DFT results

| Crystal | Space group | lab value | Functional | Calculated bandgap energy [eV] |
|---|---|---|---|---|
| ordered GeS0.25Se1.75 | No. 5 | - | HSE06@PBE | 2.59 |
| CaZn3S4 | No. 38 | - | PBE | 1.98 |
| cubic CsLiMoO4 | - | optical gap = 4.2 eV (single crystal, optical absorption edge) | GW (G0W0 from PBE) | 6.33 |
| ordered In0.5Ga0.5N | No. 115 | In0.5Ga0.5N (alloy, wurtzite, P63mc): band gap = 1.75 eV (film, 295 K, optical absorption) | r²SCAN | 0.65 |